1. C₆Cs₂N₆RuZn (No. 225): MACE-MPA-0 (machine-learned potential) Hill shear modulus 7.49 GPa, E_VRH 21.55 GPa, second-order elastic constant C11 69.82 GPa, second-order elastic constant C12 53.70 GPa, second-order elastic constant C44 7.13 GPa, νH 0.439
2. In2Ga2PSbN2 (Pm): DFT (PBEsol) average volume per atom 19.0 Å^3/atom
3. BeLi₂SiTe₄ (No. 82), P = 4 GPa: hybrid DFT (HSE06) average volume per atom 24.7 Å^3/atom
4. AuInGe2O6 (R3): DFT (PBEsol) (remark: without LO-TO splitting) ω_max(Γ) 628 cm^-1
5. PbC2Si5 (Cm): DFT (PBEsol) (remark: without LO-TO splitting) ω_max(Γ) 820 cm^-1
6. AlCu₂W (No. 99): hybrid DFT (HSE06) DOS within ~0.2 eV of EF 0.316 states/eV per atom, ⟨vF⟩ 5.879 10⁵ m/s
7. MgHfZnGa (Pmmm), +2.25% biaxial strain in the (010) plane: DFT (PBEsol) DOS within ~0.2 eV of EF 0.341 states/eV per atom, ⟨vF⟩ 6.121 10⁵ m/s, strain energy 9.360 meV atom⁻¹, mean biaxial stress (tension positive) 3.733 GPa
8. MoS₄Zr (No. 8): GFN1-xTB (tight binding) (remark: doubtful: it relaxed to a cell whose proportions differ from the given one's by over 8%) lowest zone-center optical phonon frequency (negative if imaginary) 96.70 cm^-1
9. K4H2ClBr (P2/m): r2SCAN+D4 (remark: without LO-TO splitting) ω_max(Γ) 631 cm^-1
10. AgTl3P2Se2 (P-4m2): DFT (PBEsol) incompressibility 52 GPa
11. δ-WN (P-6m2), +1.8% shear strain between [1-100] and [11-20]: DFT (r2SCAN) (remark: without LO-TO splitting) ω_max(Γ) 476 cm^-1
12. Ag₂AlBSe₃Te (No. 1): PET-OMAD-S (machine-learned potential) transverse sound velocity vt of the polycrystalline aggregate 1.889 km/s, Debye temperature from elastic constants 223.8 K
13. CuMo₆Rh (No. 200): HISS calculated bandgap energy 0.00 eV
14. N₃Ta₂V (No. 155): PBEsol+DMFT largest local d moment surviving at long times in the paramagnet 0.062 μB, maximum instantaneous local moment of a d shell 1.642 μB, quasiparticle mass renormalization 1.121
15. Au₃Cu₃Hf₃Ti₂Zr (No. 35), +1.2% axial strain in the [001] direction: CHGNet 0.3.0 (machine-learned potential) strain energy 0.387 meV atom⁻¹, σ (uniaxial, tension positive) 0.561 GPa
16. Cd2SiO4 (I4/mmm), on the lattice of Sr2SiO4: vdW-DF3-opt2 lowest zone-center optical phonon frequency (negative if imaginary) -54.43 cm^-1
17. GeO₆Ti₂ (No. 162): revTPSS calculated minimum direct energy gap 2.086 eV
18. CdO₃Ti (No. 36): DFT (r2SCAN) average volume per atom 11.5 Å^3/atom [lab value: CdO3Ti (Pna21): volume = 11.03 Å³/atom (diffraction)]
19. NbWS3Se (P3m1): SCAN+rVV10 formation energy -0.97 eV per atom
20. Cl₆PtS₂ (No. 2): r2SCAN+D3(BJ) average volume per atom 25.1 Å^3/atom
21. AlBN₂ (No. 156), ε_biax = +0.5% in the (0001) plane: DFT (LDA) average volume per atom 8.0 Å^3/atom
22. Cu₂Ta (No. 71): hybrid DFT (HSE06) (remark: without LO-TO splitting) ω_max(Γ) 213 cm^-1
23. Ta₇Zr (No. 123): PET-OMat-S (machine-learned potential) second-order elastic constant C44 32.04 GPa, νH 0.419, isotropic aggregate VP 3.635 km/s, transverse sound velocity vt of the polycrystalline aggregate 1.358 km/s, Debye temperature from elastic constants 172.7 K
24. O₂Te (No. 5), P = 3 GPa: DFT (PBEsol) average volume per atom 13.8 Å^3/atom [lab value: O2Te (P41212) at ambient pressure: volume = 14.66 Å³/atom (diffraction)]
25. Al₅N₆Sc (No. 115), ε_biax = +1.6% in the (110) plane, all other strains zero: DFT (r2SCAN) mean distance to the closest neighbouring atom 1.937 Å, minimum distance from Al to its nearest neighbors 1.921 Å, maximum first-shell Al–neighbour separation r_max 1.926 Å
26. AgF₈LaSr₂ (No. 139): DFT (r2SCAN) static dielectric constant 7.9
27. GaHf₄O₂Zn (No. 187): SOGGA11 formation energy -1.11 eV per atom
28. RhAsSe (P213): DFT (PBEsol) calculated bandgap energy 0.89 eV
29. ordered AlSb₀.₇₅As₀.₂₅ (No. 221): hybrid DFT (HSE06) (remark: doubtful: the cell and its end members may not have kept one structure) alloy formation enthalpy from the Fm3̄m parent compounds AlAs and AlSb 49.15 meV atom⁻¹
30. ordered Mg₀.₅Hg₀.₅Te (No. 115), ε_biax = +0.5% in the (001) plane: vdW-DF3-opt1 lowest zone-center optical phonon frequency (negative if imaginary) 26.74 cm^-1
31. Co₂Si (No. 225): HSEsol average volume per atom 11.5 Å^3/atom [lab value: Co2Si (Pnma): volume = 10.89 Å³/atom (diffraction)]
32. Al₃Rh₂Ti (No. 123), ε_biax = +1.5% in the (001) plane: MS-PBEl average volume per atom 14.5 Å^3/atom